Calculated properties

MACE-MPA-0 (machine-learned potential) run on Rb₂TeBr₅Cl (space group I4mm) (remark: doubtful: the cell and its end members may not have kept one structure) finished: ΔE_mix vs. Fm3̄m Rb₂TeCl₆ and Fm3̄m Rb₂TeBr₆ = 1.470 meV per atom
GGA-PBE run on TiRuO₄ (space group Cmmm), N substituting for O (N_O) (next to 2 Ru and 1 Ti), 12.5% N finished: lattice constant a = 6.557 angstrom, cell length b = 6.830 angstrom, unit-cell parameter c = 2.986 angstrom, avg. dopant–NN distance (3 neighbors) = 1.949 angstrom, volumetric strain based on volume per atom = 3.310 %
GGA-PBE run on Ni₃Ga₂Sb₂ (space group C2/m), (110) face, 7.3 Å film finished: average nearest-neighbour interatomic distance = 2.402 angstrom, extent of the slab's atomic coordinates along the surface normal = 5.923 angstrom, shortest interatomic distance d_min = 2.347 angstrom
GGA-PBE run on ScInN₂ (space group C2/m), (100) face, 4.8 Å film finished: calculated VBM–CBM gap = 0.00 eV
HSE06@PBE run on hafnium zirconate (space group Pmmn), (100) face, 8.9 Å film finished: CBM depth below vacuum = 1.39 eV
GGA-PBEsol run on Mg₂AlIn (space group P2/m), Si substituting for Al (Si_Al), 1 in 8 finished: lattice constant a = 5.111 angstrom, cell length b = 3.197 angstrom, unit-cell parameter c = 5.513 angstrom, avg. dopant–NN distance (12 neighbors) = 3.080 angstrom, volumetric strain based on volume per atom = -0.538 %
r2SCAN+D3(BJ) run on WSeTe (space group P6₃mc), neutral Te-on-Se antisite (Te_Se), 24-atom cell finished: mean outward relaxation of the nearest neighbours around the defect = 0.054 angstrom, maximum atomic displacement in the host lattice = 0.054 angstrom
GGA-PBE run on silver(I) orthoborate (space group R3̄c), Zn substituting for Ag (Zn_Ag), 1 in 12 finished: unit-cell parameter c = 13.91 angstrom, avg. dopant–NN distance (2 neighbors) = 1.915 angstrom, volumetric strain based on volume per atom = -1.847 %
PET-OMat-S (machine-learned potential) run on In₃GaP₄ (space group Pmm2), Pb substituting for In (Pb_In) (site 2 of 2), under +1.5% of biaxial strain in the (001) plane, 1 in 12 finished: substitution energy = 1.26 eV
r²SCAN run on titania(B) (space group C2/m), (100) face, 11.6 Å film (remark: doubtful: the cell's symmetry or starting geometry may have kept it from a lower structure) finished: surface energy γ = 1.64 J/m2; vs expt.: TiO2 (rutile, P42/mnm): mean surface energy = 2.2 J/m² (calorimetry)
GGA-PBE run on AlF3, sheet finished: ionization energy = 10.63 eV
rev-vdW-DF2 run on WMoS₂Se₂ (space group P6̄m2), neutral Se-on-Mo antisite (Se_Mo), 24-atom cell, from the pure elements finished: energy of formation = 5.40 eV
AM05 run on zinc-blende SiGe (space group F-43m), (110) surface, 13.7 Å film, hydrogen-capped finished: CBM depth below vacuum = 3.36 eV
MACE-MPA-0 (machine-learned potential) run on magnesium dioxide (space group R3̄m), (112̄0) face, 4.8 Å film finished: surface energy γ = 1.47 J/m2
LDA run on Pt₂GeSi (space group P2₁/m), (010) face, 7.3 Å film finished: WF = 5.01 eV
PBE+D3 run on InSb3Te6 (space group Cm), sheet, 1 layer (remark: doubtful) finished: CBM depth below vacuum = 4.37 eV
PET-OMat-S (machine-learned potential) run on GaAl₂N₃ (space group P3m1), neutral Li in an interstitial position (Liᵢ), 24-atom cell, from the pure elements finished: energy of formation = 1.40 eV
GGA-PBE run on BaCaW₂O₈ (space group C2), Cl substituting for O (Cl_O) (site 2 of 2), 1 in 16 finished: cell spin magnetic moment = 1 μB
GGA-PBE run on InGaO₃ (space group R3̄) finished: calculated min. direct gap = 1.958 eV; vs expt.: InGaO3 (β-Ga2O3 type, C2/m): band gap = 3.3 eV (approximate)
SevenNet-0 (machine-learned potential) run on YRu₂Si₂ (space group I4/mmm), Ge substituting for Si (Ge_Si), 1 in 10 finished: substitution energy = 0.57 eV
r²SCAN run on MgCuZnO₃ (space group P3m1), (112̄0) face, 9.6 Å film finished: WF = 5.01 eV
r²SCAN run on calcium magnesium silicide (space group Pnma), neutral Mg-on-Si antisite (Mg_Si), 24-atom cell, from the pure elements (remark: doubtful: it includes the strain energy of another functional's geometry) finished: energy of formation = 2.69 eV
LDA run on Y₂Sc₂InN₅ (space group I4/mmm), (110) face, 7.1 Å film finished: ionization energy = 3.91 eV
GGA-PBEsol run on CsRbSnCl6 (space group F-43m), neutral Sn vacancy, 36-atom cell, from the pure elements finished: energy of formation = 7.64 eV
r2SCAN+D3(BJ) run on cubic indium(III) arsenide (space group F4̄3m) finished: V/N = 28.1 Å³/atom; vs expt.: volume = 27.79 Å³/atom (diffraction)
GGA-PBEsol run on nickel monosilicide (space group Pmmn), (001) face, 14.0 Å film finished: average nearest-neighbour interatomic distance = 2.328 angstrom, extent of the slab's atomic coordinates along the surface normal = 12.55 angstrom, shortest interatomic distance d_min = 2.320 angstrom
rev-vdW-DF2 run on RuFeCl6 (space group R3), sheet, 1 layer finished: formation energy = -0.71 eV atom⁻¹
vdW-DF-cx run on MgCdS₂ (space group R3̄m), neutral O in an interstitial position (Oᵢ), 28-atom cell, from the pure elements finished: energy of formation = -0.96 eV
MACE-MPA-0 (machine-learned potential) run on BaSrPt₁₀ (space group P6/mmm) finished: G_H = 61.76 GPa, aggregate Young's modulus Y (VRH) = 164.3 GPa, elastic modulus C11 = 216.7 GPa, elastic modulus C12 = 110.6 GPa, elastic modulus C13 = 128.6 GPa, elastic modulus C33 = 311.8 GPa
r²SCAN run on PtFe3, (111) film, about 8 Å thick, with Pd for the outermost Pt (remark: doubtful) finished: spin polarization near E_F = -70.97 %
optB88-vdW run on Ba₂Te₃ (space group I4₁md), (110) face, 4.7 Å film finished: CBM depth below vacuum = 3.22 eV
PBE+D3 run on indium(II) selenide, isolated sheet finished: CBM depth below vacuum = 4.50 eV